Q: What does mBEEF give for In2AlBSb4 in Amm2?
A: The volume is 28.8 Å³/atom.

Q: What does DFT-HSE06 give for InGa<sub>4</sub>P<sub>2</sub>As<sub>3</sub> in No. 160?
A: The calculated smallest direct gap is 1.412 eV.

Q: What does rVV10 give for In<sub>2</sub>Bi<sub>2</sub>S<sub>5</sub> in No. 164?
A: The elastic constant C33 is 51.14 GPa, the elastic constant C44 is 19.70 GPa and the Poisson's ratio (Hill average) is 0.298.

Q: What does DFT-PBEsol give for Ta<sub>4</sub>W in No. 166 (remark: without LO-TO splitting)?
A: The top optical phonon is 175 cm-1.

Q: What does MACE-MPA-0 (machine-learned potential) give for Ba<sub>3</sub>LaC<sub>4</sub> in No. 139 (remark: doubtful: it relaxed to a cell whose proportions differ from the given one's by over 8%)?
A: The volume is 25.2 Å³/atom.

Q: What does DFT-PBEsol give for B<sub>2</sub>NP in No. 156?
A: The shear modulus (Hill average) is 192.6 GPa, the Young's modulus (Hill average) is 449.1 GPa, the elastic constant C11 is 468.7 GPa, the elastic constant C12 is 93.30 GPa, the elastic constant C13 is 61.42 GPa and the elastic constant C33 is 664.0 GPa.

Q: What does evGW0@r2SCAN give for CdZn<sub>3</sub>Se<sub>4</sub> in No. 160 (biaxial ε<sub>∥</sub> = -2.4%, (11-20) plane)?
A: The calculated band gap is 2.13 eV.
Experiment gives CdZn3Se4 (alloy, F-43m) a band gap of 2.46 eV (film, 15 K, photoluminescence).

Task: estimate the DFT-PBEsol result for ZrAgPdAu in No. 47.
Answer: energy of formation -0.30 eV/atom

Task: estimate the DFT (LDA) result for CaZn3S2Se2 in R3m.
Answer: mean electron mass 0.15 m_e

Q: What does GFN1-xTB (tight binding) give for Sn<sub>2</sub>Ge<sub>3</sub> in No. 12?
A: The volume is 27.4 Å³/atom.

Task: estimate the DFT-r2SCAN result for VPd3 in Pm-3m (+0.8% biaxial strain in the (111) plane) (remark: not the ground state).
Answer: lowest optical phonon at the zone centre (negative if imaginary) 127.4 cm⁻¹

Q: What does DFT (LDA) give for Ga3AlP3As in Amm2?
A: The energy of formation is -0.42 eV/atom.

Q: What does DFT-PBEsol give for rhombohedral perovskite LaAlO<sub>3</sub> (biaxial ε<sub>∥</sub> = -4.5%, (0001) plane)?
A: The energy relative to the unstrained cell is 65.69 meV/atom and the mean in-plane stress, positive in tension is -23.44 GPa.

Task: estimate the DFT-PBEsol result for MoN in P63/mmc (+1% uniaxial strain along [0001]).
Answer: lowest optical phonon at the zone centre (negative if imaginary) 112.9 cm⁻¹

Task: estimate the DFT-HSE06 result for PtNiSi in No. 156 (+1.2% [1-100] uniaxial strain).
Answer: volume 13.3 Å³/atom

Q: What does DFT-PBEsol give for Y<sub>3</sub>NbRu<sub>4</sub> in No. 123 (remark: doubtful)?
A: The density of states within about 0.2 eV of the Fermi level is 0.447 states/eV per atom.

Q: What does DFT-PBEsol give for B2PAs in P-4m2?
A: The volume is 12.5 Å³/atom.

Task: estimate the DFT-PBEsol result for Ta<sub>2</sub>Ni<sub>4</sub>AlGe<sub>5</sub> in No. 139.
Answer: density of states within about 0.4 eV of the Fermi level 0.501 states/eV per atom and highest zone-centre vibration of the computed cell 302.1 cm⁻¹

Q: What does DFT-HSE06 give for BaCaS<sub>2</sub> in No. 166?
A: The volume is 27.8 Å³/atom.

Task: estimate the DFT-PBEsol result for InGa<sub>5</sub>As<sub>6</sub> in No. 115 (remark: without LO-TO splitting).
Answer: top optical phonon 271 cm-1

Q: What does DFT-HSE06 give for SnO in No. 29 (at a pressure of 4 GPa) (remark: doubtful: the cell's symmetry or starting geometry may have kept it from a lower structure)?
A: The calculated band gap is 1.90 eV.
Experimentally, SnO (P4/nmm) at ambient pressure has a band gap of 0.7 eV (indirect, optical absorption).

Q: What does DFT-HSE06 give for D1a MoNi<sub>4</sub>?
A: The density of states within about 0.2 eV of the Fermi level is 0.619 states/eV per atom.

Task: estimate the DFT (LDA) result for CrB-type ZrSi.
Answer: energy of formation -1.03 eV/atom
In experiments on ZrSi (FeB type, Pnma), the formation enthalpy is -0.802 eV/atom (298 K).

Q: What does MACE-MPA-0 (machine-learned potential) give for CsRbSiH6 in F-43m?
A: The energy of formation is -0.24 eV/atom.